Calculated properties

In the lab, CuInTe2 (I-42d) shows a volume of 29.33 Å³/atom (diffraction). We ran mBEEF on chalcopyrite CuInTe<sub>2</sub> and found that its mean atomic volume is 30.2 Å³ per atom.
When Co3GeO4 [I-42m] is calculated with DFT (LDA), the D(E) averaged from about 0.2 eV below to about 0.2 eV above E<sub>F</sub> is 0.753 states/eV per atom, the spin polarisation near the Fermi level is -93.84 % and the largest single-site spin moment (m<sub>max</sub>) is 2.164 μB.
When Ba<sub>2</sub>CN<sub>2</sub>H<sub>2</sub> [P-3m1, No. 164] is calculated with rev-vdW-DF2, the single-crystal elastic constant C44 is -4.45 GPa.
When In3AlP3As [P3m1] (-2.25% biaxial strain in the (0001) plane, other dimensions held) is calculated with DD-r²SCANH, the theoretical minimum direct band gap is 1.637 eV.
When Cs2NaMnH6 [P-3m1] (spins parallel) is calculated with BLYP, the magnetic moment is 0.20 μB per atom.
We ran DFT (PBEsol) on CuTi [Pm-3m, No. 221] (constrained to the CuZr lattice) and found that its average distance from each atom to its closest neighbor is 2.793 Å and its ⟨d⟩ from the Ti site to its 8 NNs is 2.793 Å.
When TiNb3CN3 [P3m1] is calculated with DFT (LDA), the D(E) averaged from about 0.2 eV below to about 0.2 eV above E<sub>F</sub> is 0.440 states/eV per atom.
When CaAg<sub>6</sub>Pb<sub>2</sub> [P4/mmm, No. 123] is calculated with DFT (r2SCAN), the density is 9.138 g/cm³, the average distance from each atom to its closest neighbor is 2.956 Å, the unit-cell edge length a is 4.182 Å, the lattice constant c is 11.45 Å and the ⟨d⟩ from the Pb site to its 5 NNs is 3.017 Å.
We ran DFT (PBEsol) on In<sub>3</sub>Ga<sub>4</sub>PAs<sub>6</sub> [Cm, No. 8] and found that its mean atomic volume is 24.6 Å³ per atom.
We ran PBEsol+DMFT on V<sub>2</sub>MoWS<sub>8</sub> [Pmm2, No. 25] and found that its theoretical energy gap is 0.00 eV.
When CaSnTi2O6 [P4mm] is calculated with DFT (r2SCAN), the orientationally averaged effective hole mass (harmonic average) is 0.674 m_0.
We ran DFT (r2SCAN) on AgIn<sub>8</sub> [I4/mmm, No. 139] (external pressure of 2 GPa) and found that its theoretical energy gap is 0.00 eV.
When Sr4Au3Sb [I4/mmm] is calculated with r²SCAN+SOC, the mean atomic volume is 29.0 Å³ per atom.
We ran HSE12s on Fe<sub>2</sub>Pt<sub>3</sub>Pd<sub>7</sub> [C2/m, No. 12] ([010], [100] shear strain component = +1.8%) and found that its theoretical energy gap is 0.00 eV.
We ran TPSSh on alpha-WO<sub>3</sub> [P4/ncc, No. 130] (uniaxial [001] strain of -0.75%) (remark: doubtful) and found that its 589 nm reflectivity is 23.75 % and its k (589 nm) is 0.031.
We ran PBEsol+DMFT on CrMoP2 [P-6m2] (P-6m2 order with 19% unlike pairs) and found that its largest long-lived d-shell local moment in the paramagnetic state is 0.393 μB, its largest instantaneous d-shell magnetic moment is 1.969 μB and its effective mass enhancement is 1.306.
When GaP (P63mc) is measured, the band gap is 2.19 eV (nanostructure, film, 10 K, photoluminescence excitation). We ran PBEsol+D3 on wurtzite GaP ([1-100], [11-20] shear strain component = +3.38%) and found that its theoretical energy gap is 1.09 eV.
When VCu<sub>8</sub> [I4/mmm, No. 139] (uniaxial [001] strain of +1.5%) is calculated with DFT (PBEsol) (remark: not the ground state), the average transverse strain is -0.633 %.
We ran DFT (r2SCAN) on MnPt7 [I4/mmm] (on the lattice of TiPt7) and found that its D(E) averaged from about 0.2 eV below to about 0.2 eV above E<sub>F</sub> is 0.941 states/eV per atom, its spin polarisation near the Fermi level is 18.89 % and its largest single-site spin moment (m<sub>max</sub>) is 4.066 μB.
We ran DFT (r2SCAN) on Y3AlO6 [R-3] (at 9 GPa) and found that its relative enthalpy ΔH vs. the R3 polymorph is -59.54 meV/atom.
When YScSe<sub>2</sub>O<sub>6</sub>F<sub>2</sub> [Pm, No. 6] is calculated with DFT (r2SCAN) (remark: doubtful), the orientationally averaged effective hole mass (harmonic average) is 2.007 m_0.
When CuIrSnSe<sub>4</sub> [Imma, No. 74] is calculated with DFT (r2SCAN), the mean atomic volume is 21.9 Å³ per atom.
We ran DFT (PBEsol) on Co2In3MnS8 [R-3m] and found that its mean atomic volume is 18.9 Å³ per atom.
Experiment gives unstrained CdSe (P63mc) a volume of 28.05 Å³/atom (diffraction). When cadmoselite (CdSe) (uniaxial [1-100] strain of -1.2%) is calculated with hybrid DFT (HSE06), the mean atomic volume is 28.9 Å³ per atom.